tetragonal SrLa2Te2F4 (I4/mmm), +2% axial strain along [001] at fixed cross-section by r2SCAN -> theoretical band gap 1.23 eV
monoclinic La4Y2C3Se3 (C2/m) by optB88-vdW (remark: doubtful: it includes the strain energy of another functional's geometry) -> heat of formation -1.15 eV atom⁻¹
CsGeSbI6 (P312) by MACE-MPA-0 (machine-learned potential) -> volume 52.6 Å³/atom
tetragonal Zr2Rh (I4/mmm) by optB86b-vdW (remark: doubtful: it includes the strain energy of another functional's geometry) -> heat of formation -0.58 eV atom⁻¹
Sc3RuCo2Ga3 (P-62m) by MS-B86bl -> electronic density of states near the Fermi level (within about 0.2 eV) 0.806 states/eV per atom, spin polarization ratio near the Fermi energy -23.57 %
monoclinic Li3NbO4 (P2/c) by HSE06 -> volume 9.3 Å³/atom; vs observed: Li3NbO4 (C2/m): volume 9.48 Å³/atom (300 K, diffraction)
monoclinic V2InO6 (C2/m) by TPSS -> electronic density of states near the Fermi level (within about 0.2 eV) 0.277 states/eV per atom, spin polarization ratio near the Fermi energy 99.73 %, largest atomic spin magnetic moment 0.509 Bohr magnetons
cubic SrNbO3, (111)-plane biaxial strain: +1.6%, cell clamped out of plane by LAK -> theoretical band gap 0.00 eV
orthorhombic Zn3HgS4 (Pmm2) by r2SCAN -> volume 21.0 Å³/atom
rhombohedral Pb3CdSe2Te2 (R-3m), -0.75% equibiaxial strain in (11-20) by GFN1-xTB (tight binding) -> total energy per atom referenced to zero strain 0.952 meV/atom, direction-averaged in-plane stress σ_ip (positive for tension) -0.744 GPa
monoclinic Ca4SnGeTe6 (C2/m) by LDA -> reciprocal of the direction-averaged inverse hole effective mass 0.298 m_e
monoclinic NiAg2CuO4 (P2/m), +1% equibiaxial strain in (001) by PBEsol (remark: doubtful) -> total energy per atom referenced to zero strain 1.346 meV/atom, direction-averaged in-plane stress σ_ip (positive for tension) 2.227 GPa
YGeTaO6 (P312) by PBEsol (remark: without LO-TO splitting) -> highest Γ-point phonon frequency 750 1/cm
HgZnSe2 (Pmc21) by PET-OMAD-S (machine-learned potential) -> heat of formation -0.43 eV atom⁻¹
monoclinic HfZrMo4O16 (C2), at 5 GPa by r2SCAN -> volume 12.4 Å³/atom
NbTaCr2C4 (R-3m) by r2SCAN -> theoretical band gap 0.00 eV
K2AgAuS2 (Ama2) by AM05 (remark: doubtful: it includes the strain energy of another functional's geometry) -> heat of formation -0.58 eV atom⁻¹
geikielite (MgTiO3) (R-3) by HSE06 -> volume 10.2 Å³/atom; vs observed: volume 10.25 Å³/atom (diffraction)
tetragonal Li2MnCl4 (I-42m), (001)-plane biaxial strain: +2.4%, cell clamped out of plane by HSE06 -> largest atomic spin magnetic moment 4.299 Bohr magnetons
orthorhombic AlGa2N3 (Cmc2_1), -1.5% strain applied along the [001] axis by PBEsol -> longest N bond length in the first coordination shell 1.947 angstrom, ⟨ε_⊥⟩ 0.312 %
orthorhombic MnFe5CoNi (Immm) by MEAM (force field) -> compression modulus 183 GPa
orthorhombic MgLi2SiS4 (Aem2) by PBEsol -> theoretical band gap 0.00 eV
Zr3VSb2As2 (P-6m2) by SevenNet-0 (machine-learned potential) -> elastic stiffness constant C44 51.56 GPa, ν_H 0.390, polycrystalline P-wave velocity 4.145 km s⁻¹, transverse sound velocity v_t of the polycrystalline aggregate 1.760 km s⁻¹, Θ_D (elastic) 213.2 K
L12 VPd3 by WC -> electronic density of states near the Fermi level (within about 0.2 eV) 1.204 states/eV per atom, spin polarization ratio near the Fermi energy 88.29 %, largest atomic spin magnetic moment 1.349 Bohr magnetons
tetragonal CSe2 (P4_2/mnm) by LDA (remark: doubtful) -> reciprocal of the direction-averaged inverse hole effective mass 1.058 m_e
Al4PAs3 (Amm2), on the lattice of Ga4PAs3 by rSCAN -> theoretical E_g^dir 1.757 eV
orthorhombic Sr2NiAuAl4 (Amm2), -1% equibiaxial strain in (001) by r2SCAN (remark: doubtful) -> total energy per atom referenced to zero strain 2.101 meV/atom
tetragonal Co4Pd4PtCu4 (I4/m) by PET-OMat-S (machine-learned potential) -> volume 13.1 Å³/atom
Gadox (Gd2O2S), +2.25% equibiaxial strain in (11-20) by r2SCAN -> net magnetic moment μ 2.80 μ_B/atom
Pb2HgS2Br2 (C2/m) by LDA (remark: doubtful: it relaxed to a cell whose proportions differ from the given one's by over 8%) -> reciprocal of the direction-averaged inverse hole effective mass 0.884 m_e, Hill shear modulus 12.97 GPa, polycrystalline Young's modulus (Hill) 34.92 GPa, ν_H 0.346, polycrystalline P-wave velocity 2.783 km s⁻¹, transverse sound velocity v_t of the polycrystalline aggregate 1.351 km s⁻¹
monoclinic Au3Ni4In2 (C2/m), -1% equibiaxial strain in (001) by r2SCAN -> a-axis length 7.945 angstrom, lattice parameter b 4.062 angstrom, unit-cell parameter c 8.278 angstrom, calculated density 13.26 g/cc, average distance from each atom to its closest neighbor 2.636 angstrom, minimum distance from In to its nearest neighbors 2.655 angstrom
orthorhombic TiCu2 (Cmcm), -0.75% strain applied along the [001] axis by EAM (force field) (remark: doubtful: it relaxed to a cell whose proportions differ from the given one's by over 8%) -> total energy per atom referenced to zero strain 0.273 meV/atom, tension-positive uniaxial stress -0.855 GPa